r2SCAN with spin–orbit coupling predicts that holes in ordered ZnSe0.5S0.5 (space group P3m1, #156) has a peak relaxation-time-normalized power factor at 300 K of 6.0 ×10¹⁰ W/(m K² s), a peak relaxation-time-normalized power factor at 600 K of 19 ×10¹⁰ W/(m K² s) and a peak relaxation-time-normalized power factor at 900 K of 37 ×10¹⁰ W/(m K² s).
r²SCAN gives Ta2Ni3S8 (space group Pbam) (at 600 K) a lattice contribution to the thermal conductivity of 7.6 W m-1 K-1, an isotopically pure lattice thermal conductivity of 7.7 W m-1 K-1, a lattice thermal conductivity at a grain size of 100 nm of 5.0 W m-1 K-1, a phononic thermal diffusivity of 3.6 mm²/s, a CV of 2.11 MJ/(m³ K) and a heat-capacity-weighted anharmonic phonon linewidth as a percentage of frequency of 1.5.
r²SCAN gives CrB-type ZrAl (space group Cmcm) an average on-site force constant of Zr of 140 N/m and an average on-site force constant of Al of 130 N/m.
r2SCAN with spin–orbit coupling gives Ga4SnSb2Te (space group I-42m, #121) (remark: The undoped crystal's own electrons and holes change the coefficient by 10 μV/K or more up to 10¹⁸ per cm³ at 600 K and up to 10¹⁹ at 900 K, and the second set's often at heavier doping and lower temperature too. Those values, of which some even have their sign reversed, hang on the gap, and on giving electrons and holes the same relaxation time. r2SCAN usually makes a gap too narrow. HSE06 gives these bands a gap of 0.63 eV) a carrier concentration n = p in the undoped material at 300 K of 5.4e+15 cm⁻³, a carrier concentration n = p in the undoped material at 600 K of 3.4e+17 cm⁻³ and a carrier concentration n = p in the undoped material at 900 K of 2.7e+18 cm⁻³.
r²SCAN gives Sr2HoRuO6 (space group P2_1/c, #14) a volume of 13.6 Å3/atom. As measured, Sr2HoRuO6 (P21/c) has a volume of 13.62 Å³/atom (diffraction).
r2SCAN+rVV10 and r2SCAN gives Ca3SnSe4 (space group P4/mmm, #123) an electron polaron coupling constant α of 0.968, a conduction-band polaron binding energy of 18 meV, a conduction-band polaron mass of 0.15 m_0, a Fröhlich coupling constant α for holes of 0.894, a polaronic binding energy of a hole of 17 meV and a polaron-renormalized hole effective mass of 0.13 m_0.
r2SCAN+rVV10 gives Ag2MgSiTe4 (space group I-42m, #121) (T/K = 300) an intragranular κ_lat along the a axis (grain size 100 nm) of 0.86 W m-1 K-1, an intragrain lattice thermal conductivity along b for a grain size of 100 nm of 0.86 W m-1 K-1 and an intragrain lattice thermal conductivity along c for a grain size of 100 nm of 0.52 W m-1 K-1.
HSE06 with spin–orbit coupling predicts that electrons in SrPtGe (space group P2_13, #198) has a Seebeck coefficient S at T = 300 K and doping concentration 1e+18 cm⁻³ of 6 μV/K, a Seebeck coefficient S at T = 300 K and doping concentration 1e+19 cm⁻³ of 6 μV/K, a Seebeck coefficient S at T = 300 K and doping concentration 1e+20 cm⁻³ of 6 μV/K and a Seebeck coefficient S at T = 300 K and doping concentration 1e+21 cm⁻³ of 6 μV/K.